DFT results

When KCl (Fm-3m) is measured, the ionisation energy is 8.6 eV (slow-electron absorption). DFT-PBE gives a rock-salt KCl(110) slab (Fm-3m) (13.5 Å film) an IP of 5.81 eV. DFT-PBEsol gives a sheet of Hf2S2SeTe an IP of 4.93 eV. DFT-PBEsol gives a vacancy-ordered double perovskite Rb2PdCl6(111) slab (5.7 Å film) an IP of 6.71 eV. revTPSS gives the (10-10) surface of LiBaBi (P-62m) (14.5 Å film) an IP of 2.56 eV. DFT-PBEsol gives a Ta2O5(010) slab (Pmmn) (19.7 Å film) an IP of 5.71 eV. DFT-PBEsol gives Cd substituting for Ga (site 1 of 4) in a sheet of In2Ga4SeS5 (1 in 12) an IP of 5.88 eV. DFT-PBE predicts that an ordered In0.5Al0.5P0.5Sb0.5(11-20) slab (P3m1) (6.5 Å film) has an IP of 5.13 eV. revPBE+D3(BJ) predicts that a chalcopyrite MgSnAs2(110) slab (4.3 Å film) has an IP of 5.34 eV. Experiment gives SiO2 (amorphous) an ionisation energy of 9.4 eV. DFT-PBEsol predicts that a (110)-oriented surface of orthorhombic tridymite (SiO2) (C2221) (4.3 Å film) has an IP of 8.38 eV. DFT (LDA) predicts that a sheet of ordered GeTe0.5Se0.5 (Pmc21) (2 layers) (remark: doubtful: the cells may differ in a second way, such as a distortion that only some of them made, so their differences needn't come from the stated change) has an IP of 4.49 eV. DFT-r2SCAN predicts that a Ga2BAs3(11-20) slab (P3m1) (7.7 Å film) has an IP of 5.22 eV. Experimentally, BiSI (Pnma) has an ionisation energy of 6.1 eV (approximate; BiOI contamination observed on sample surface). PBE+D3 gives a (010)-oriented surface of demicheleite-(I) (BiSI) (6.2 Å film) an IP of 5.25 eV. Experiment gives GaAs (F-43m) an ionisation energy of 5.68 eV ((001) face, 4x6 reconstruction, work function plus Fermi level position). DFT (LDA) predicts that the (001) surface of SC16 GaAs (Pa-3) (7.1 Å film) has an IP of 5.38 eV. DFT-PBE gives the (0001) surface of 4H-Ge (P63/mmc) (6.6 Å film, hydrogen-capped) an IP of 4.49 eV. DFT-PBEsol gives a (11-20) film of AlBN2 (about 7 Å thick ({110} on the underlying cubic axes), with Sb for the outermost Al) an IP of 4.93 eV. WC gives a vacancy-ordered double perovskite Cs2ZrI6(111) slab (13.3 Å film) an IP of 5.55 eV.